- Cd4Mn2Se3Te3 [Pm]: DFT-PBE a-axis length 7.748 Å, unit-cell parameter b 4.480 Å, c-axis lattice parameter 10.89 Å, calculated density 5.182 g/cm3, mean NN distance 2.678 Å, conventional unit cell angle β 90.11 deg
- ordered In0.75Ga0.25Se [P3m1], ε_[1-100] = -1%, uniaxial: PBE+D3(BJ) a-axis length 3.937 Å, c-axis lattice parameter 16.63 Å, calculated density 5.398 g/cm3, mean NN distance 2.610 Å, shortest center-to-vertex distance in the Ga coordination polyhedron 2.528 Å, longest center-to-vertex distance in the Ga coordination polyhedron 2.626 Å
- ZnMgAl4O8 [F-43m], ε_biax = +1% in the (111) plane: DFT-PBE a-axis length 8.213 Å, calculated density 3.905 g/cm3, mean NN distance 1.945 Å, shortest center-to-vertex distance in the Al coordination polyhedron 1.936 Å, longest center-to-vertex distance in the Al coordination polyhedron 1.954 Å, strain along the (111) plane normal -0.501 %
- Ba2SnTiO6 [P4/mmm], at 2 GPa: DFT-r2SCAN a-axis length 4.058 Å, c-axis lattice parameter 8.084 Å, calculated density 6.700 g/cm3, mean NN distance 2.164 Å, shortest center-to-vertex distance in the Sn coordination polyhedron 2.029 Å, longest center-to-vertex distance in the Sn coordination polyhedron 2.092 Å
- double perovskite RuNiGd2O6: PBE+U a-axis length 5.359 Å, unit-cell parameter b 5.786 Å, c-axis lattice parameter 9.334 Å, conventional unit cell angle β 124.8 deg
- CdZn3S3Se [Cm], +0.8% biaxial strain in the (001) plane: DFT-PBE a-axis length 14.89 Å, unit-cell parameter b 4.002 Å, c-axis lattice parameter 6.883 Å, calculated density 4.445 g/cm3, mean NN distance 2.399 Å, shortest center-to-vertex distance in the Se coordination polyhedron 2.492 Å
- W8Ti2ZrHf [P3m1], ε_biax = +2.4% in the (0001) plane: DFT-PBE a-axis length 5.512 Å, c-axis lattice parameter 8.435 Å, calculated density 13.74 g/cm3, mean NN distance 2.775 Å, shortest center-to-vertex distance in the Hf coordination polyhedron 3.100 Å, longest center-to-vertex distance in the Hf coordination polyhedron 3.356 Å
- Zr3TiO8 [Amm2], at 12 GPa: DFT-r2SCAN a-axis length 3.506 Å, unit-cell parameter b 6.990 Å, c-axis lattice parameter 10.15 Å, calculated density 6.002 g/cm3, mean NN distance 2.005 Å, shortest center-to-vertex distance in the O coordination polyhedron 1.940 Å
- ordered Ta0.5Nb0.5N [Cm], ε_biax = -2% in the (010) plane: DFT-r2SCAN a-axis length 16.55 Å, unit-cell parameter b 3.320 Å, c-axis lattice parameter 5.570 Å, calculated density 9.828 g/cm3, mean NN distance 2.047 Å, shortest center-to-vertex distance in the Nb coordination polyhedron 2.031 Å
- ordered WS0.75Se1.25 [P3m1], ε_biax = +3% in the (0001) plane: PBE+D3(BJ) a-axis length 3.326 Å, c-axis lattice parameter 24.77 Å, calculated density 8.580 g/cm3, mean NN distance 2.492 Å, shortest center-to-vertex distance in the W coordination polyhedron 2.438 Å, longest center-to-vertex distance in the W coordination polyhedron 2.552 Å
- CuFeLa4O8 [Cmmm]: DFT-PBEsol a-axis length 5.616 Å, unit-cell parameter b 12.51 Å, c-axis lattice parameter 5.617 Å, calculated density 6.758 g/cm3, mean NN distance 2.166 Å, shortest center-to-vertex distance in the Fe coordination polyhedron 1.883 Å
- CsCl-type MgPd [Pm-3m]: DFT-PBE a-axis length 3.189 Å, calculated density 6.697 g/cm3, mean NN distance 2.761 Å [expt.: a = 3.16 Å (diffraction)]
- Co2Fe5 [Fmmm]: DFT-PBEsol a-axis length 2.789 Å, unit-cell parameter b 3.961 Å, c-axis lattice parameter 27.73 Å, calculated density 8.610 g/cm3, mean NN distance 2.414 Å, shortest center-to-vertex distance in the Fe coordination polyhedron 2.412 Å
- SnSSe [Cm], ε_biax = -0.8% in the (001) plane: PBE+D3(BJ) a-axis length 12.90 Å, unit-cell parameter b 7.446 Å, c-axis lattice parameter 5.968 Å, calculated density 5.326 g/cm3, mean NN distance 2.630 Å, shortest center-to-vertex distance in the S coordination polyhedron 2.590 Å
- NiCo2Fe3 [P-3m1]: DFT-PBEsol a-axis length 3.956 Å, c-axis lattice parameter 4.845 Å, calculated density 8.699 g/cm3, mean NN distance 2.412 Å, shortest center-to-vertex distance in the Ni coordination polyhedron 2.423 Å, longest center-to-vertex distance in the Ni coordination polyhedron 2.431 Å
- Al2ScGa3N6 [P31m], ε_biax = +1% in the (0001) plane: DFT-PBEsol a-axis length 5.639 Å, c-axis lattice parameter 5.066 Å, calculated density 4.667 g/cm3, mean NN distance 1.935 Å, shortest center-to-vertex distance in the Al coordination polyhedron 1.892 Å, longest center-to-vertex distance in the Al coordination polyhedron 1.903 Å